First-principles data

Ca₃Cd₂As₂Se₂ (space group R3̄m) by r²SCAN+rVV10 -> density 4.85 g/cm³, energy above competing phases 12 meV/atom, cohesive energy 3.75 eV/atom
Na6O(PO4)(OH) (space group P213) by DFT (r2SCAN) -> energy of formation -1.90 eV/atom
ditungsten trinitride (W₂N₃) (space group P6₃/mcm), (202̄3) surface by DFT (r2SCAN) -> surface energy 2.59 J/m2
PNF₂ (space group Cmc2₁) by HSE06, on the structure from r²SCAN+rVV10, of the electrons alone, at long wavelengths -> refractive index in HSE06 1.501, birefringence in HSE06 0.216; vs measured: PNF2 (P21/c): refractive index = 1.428 (at 589 nm, middle principal value, 293 K)
CuSb₃₁O₄₈ (space group P1) by hybrid DFT (HSE06) -> calculated band gap with spin-orbit coupling 1.54 eV, density 5.34 g/cm³, energy above competing phases 38 meV/atom
Ta₅S₈ (space group C2/m) by r²SCAN+rVV10 -> density 8.26 g/cm³, energy above competing phases 35 meV/atom, cohesive energy 6.32 eV/atom, states at Fermi level 0.19 per eV per atom
Li₆MgTe₄ (space group R3̄m) by r²SCAN+rVV10 -> electrons' distance to the next band at their edge 0.50 eV, holes' least distance to the next band, among the states near their edge 0.03 eV, hole mass in the lightest direction 0.29 mₑ, hole mass in the heaviest direction 1.97 mₑ, distance from the holes' edge to the other spin's 0.00 eV, holes' distance to the next band at their edge 0.12 eV
(101̄1) MnGa₁₅As₁₅Se surface (space group R3m) by DFT (r2SCAN) -> surface energy 0.68 J/m2
GeTa₂O₆ (space group C2/c) by r²SCANh -> energy of formation -2.69 eV/atom
NiMo₂O₇ (space group P1̄) by r²SCAN+U+rVV10 -> energy of formation -1.72 eV/atom
BST50 (BaSrTi₂O₆) (space group Fm3̄m) by DFT (r2SCAN) -> net moment 0.00 μB/atom
chalcopyrite ZnSiAs2 (space group I-42d) by hybrid DFT (HSE06) -> volume 21.7 Å³/atom
(110) PtInSn surface (space group F4̄3m) by r²SCAN+rVV10 -> work function 4.63 eV
Ti₄MoB₂HTe (space group P4/mbm) by DFT (r2SCAN) -> volume 12.9 Å³/atom
Y2PtGe (space group Amm2) by DFT (r2SCAN) -> calculated band gap 0.00 eV
lead hafnate (PbHfO₃) (space group P2₁/c) by DFT (r2SCAN) -> energy of formation -2.73 eV/atom
Ti₄C₃Sb₂ (space group P6₃/mmc) by r²SCAN+rVV10 -> net moment 0.00 μB/atom
(010) In₂SeS surface (space group Pmn2₁) by r²SCAN+rVV10 (remark: perhaps lowered by a distortion) -> surface energy 0.59 J/m2
(102) fct iron platinum surface by DFT (r2SCAN) -> surface energy 2.23 J/m2
Ni₈CuZn₂Si₁₂P (space group F4̄3m) by DFT (PBEsol) -> calculated band gap 0.00 eV
TlBi₄In₇S₁₈ (space group Pm) by DFT (r2SCAN) -> bulk modulus 26 GPa
Be₂Al₅Si₂As₉ (space group C222₁) by hybrid DFT (HSE06) -> calculated least direct gap 1.86 eV, calculated band gap with spin-orbit coupling 1.72 eV, density 3.86 g/cm³, energy above competing phases 28 meV/atom
KZr2O2N (space group P-3m1) by DFT (r2SCAN) -> calculated band gap 0.00 eV
MgW₂O₆ (space group P4₂/mnm) by r²SCAN+rVV10 -> density 8.35 g/cm³, cohesive energy 6.43 eV/atom
HfTe3 (space group P21/m) by r²SCAN+rVV10 -> energy of formation -0.73 eV/atom
Ba₄Ta₂S₉ (space group C2/c) by G0W0 from r²SCAN (with r²SCAN's spin-orbit coupling added) -> calculated least direct gap by G0W0 with spin-orbit coupling 2.69 eV, calculated excess of the least direct gap over the band gap by G0W0 with spin-orbit coupling 0.05 eV
MgAg₇BeIn₂₃As₁₆Se₁₆ (space group P1) by DFT (r2SCAN) -> density 5.49 g/cm³, energy above competing phases 22 meV/atom, cohesive energy 3.09 eV/atom
rhombohedral LaCuO₃ by hybrid DFT (HSE06) -> calculated band gap 1.79 eV
Nd₂Te₃O₁₂ (space group C2/c) by DFT (r2SCAN) (remark: 4f moments left out) -> net moment 0.00 μB/atom
barite (barium sulfate) by DFT (r2SCAN) -> net moment 0.00 μB/atom
FeAl₃O₆ (space group R3), ion: Cu, by: interstitial, directions: 1 by a learned potential (on structures that it relaxed and DFT didn't) -> migration barrier for interstitial Cu along the easiest path, by a learned potential 1.17 eV
platinum diarsenide (PtAs₂) (space group Pa3̄) by DFT (r2SCAN) -> bulk modulus 153 GPa; vs measured: bulk modulus = 224 GPa (cubic pyrite, powder, synchrotron X-ray diffraction in diamond anvil cell)